Calculated properties

formula  space group  case  theory  remark  calculated maximum gap around the Fermi energy [eV]  calculated energy of the lowest unoccupied state relative to the highest occupied state [eV]  experimental value
barium titanium vanadium oxide BaTiV2O8  C2/m  -  r²SCAN  -  2.768  2.768  -
lithium tantalum oxide Li3TaO4  P2/c  neutral V_Li (site 4 of 6), 48-atom host supercell  GGA-PBEsol  doubtful: the cell isn't fully relaxed  4.363  0.000  undoped Li3TaO4 (alloy, Fm-3m): band gap = 4.65 eV
pseudobrookite MgTi2O5  -  -  HISS  -  5.402  5.402  band gap = 3.4 eV (pseudobrookite)
WMo3S6Te2  Pm  -  HSE  -  1.270  1.270  -